First-principles data

Crystal, Symmetry, System, Method, Remark, Result, experimental value
InPtRhZr, I-4m2, -, DFT-r2SCAN, -, E_f -0.87 eV atom⁻¹, -
rock-salt BrNa, -, pressure: 6 GPa, DFT-PBEsol, -, cell volume per atom 21.8 Å³ per atom, BrNa (Fm-3m) at ambient pressure: volume = 26.64 Å³/atom (diffraction)
Zr6Cr3NiIr2, Cmmm, -, TM, -, mean density of states in a window of roughly ±0.4 eV centred on E_F 0.783 states/eV per atom; spin polarization near the Fermi level -42.43 %; maximum spin magnetic moment on a single atom 1.546 Bohr magnetons, -
KNaCa2Cl2Br4, Amm2, -, DFT-PBEsol, -, cell volume per atom 28.5 Å³ per atom, -
Cu2P, Fm-3m, -, TPSS, -, mean density of states in a window of roughly ±0.2 eV centred on E_F 0.390 states/eV per atom; average v_F 7.794 10⁵ m/s, -
CaK2S4Sn2, C2/m, (100) plane strained biaxially by +2.4%, DFT-HSE06, -, calculated minimum direct band gap 1.651 eV, -
C7Mo3Si4, R3m, -, DFT-PBEsol, -, mean density of states in a window of roughly ±0.4 eV centred on E_F 0.365 states/eV per atom, -
CdCl3FRb2, Immm, -, DFT (LDA), -, E_f -2.01 eV atom⁻¹, -
Br3SbSr3, Pm-3m, -, DFT-PBEsol, -, lowest q = 0 optical phonon frequency ν_opt (minus sign if imaginary) 35.90 cm-1; mean high-frequency relative permittivity 5.073; mean long-wavelength refractive index 2.252; birefringence Δn (n_e − n_o) 0.000, -
Ca2O10SiSnTi2, C2, "(010)-plane biaxial strain: +2.25%, cell clamped out of plane", DFT-PBEsol, without LO-TO splitting, highest phonon wavenumber at q = 0 (without LO–TO splitting) 884 cm-1, -
AsGaInP, Pmm2, -, DFT-PBEsol, -, E_f -0.25 eV atom⁻¹, -
CdCu, P4/mmm, -, DFT-HSE06, -, calculated E_gap 0.00 eV, -
CsSbTe2, R3m, -, DFT-PBEsol, -, lowest q = 0 optical phonon frequency ν_opt (minus sign if imaginary) 47.06 cm-1, -
NPdZr2, R-3m, -, DFT-PBEsol, -, elastic stiffness c13 115.7 GPa; elastic stiffness c33 316.2 GPa; elastic stiffness c44 49.63 GPa; ħω_p (directional average) 3.822 eV; in-plane Drude plasma frequency 4.346 eV; directionally averaged resistivity–mean free path product 12.87 10⁻¹⁶ Ω m², -
Au2MgSnTe4, I-4, -, SevenNet-l3i5 (machine-learned potential), -, elastic stiffness c44 14.76 GPa; ν_H 0.388; polycrystalline longitudinal sound velocity 2.995 km/s; transverse sound velocity v_t of the polycrystalline aggregate 1.283 km/s; elastic Debye temperature θ_D 133.6 K, -
CNb2, P-3m1, (10-10) plane strained biaxially by +0.8%, SevenNet-0 (machine-learned potential), -, lowest q = 0 optical phonon frequency ν_opt (minus sign if imaginary) 165.4 cm-1, -
Br6GeSr, Fm-3m, -, DFT-PBEsol, without LO-TO splitting, highest phonon wavenumber at q = 0 (without LO–TO splitting) 205 cm-1, -
MgTe, F-43m, "(001)-plane biaxial strain: +1.6%, cell clamped out of plane", DFT-HSE06, -, calculated minimum direct band gap 3.080 eV, unstrained MgTe (F-43m): band gap = 3.5 eV (quoted in the Experimental column of Table 1)
CdPbSTe, R3m, -, PET-OMAD-S (machine-learned potential), without LO-TO splitting, highest phonon wavenumber at q = 0 (without LO–TO splitting) 220 cm-1, -
CsLi2O4RbZn2, C222, "ε = +2% along [001], all other strain components zero", DFT-HSE06, -, calculated E_gap 3.89 eV, -
InNbO4, I41md, -, DFT-PBEsol, -, E_f -2.23 eV atom⁻¹, -
Pd3FeZn2, P4/mmm, -, DFT-PBEsol, -, calculated E_gap 0.00 eV, -
IrSi, P4/nmm, -, DFT-r2SCAN, -, E_f -0.47 eV atom⁻¹, IrSi (Pnma): formation enthalpy = -133.89 kJ/mol
YZrCu, P4/nmm, -, DFT-PBEsol, -, mean density of states in a window of roughly ±0.2 eV centred on E_F 0.814 states/eV per atom; G_H 27.27 GPa; Young's modulus (Voigt–Reuss–Hill average) 73.33 GPa; elastic stiffness c11 102.2 GPa; elastic stiffness c12 53.78 GPa; elastic stiffness c13 67.96 GPa, -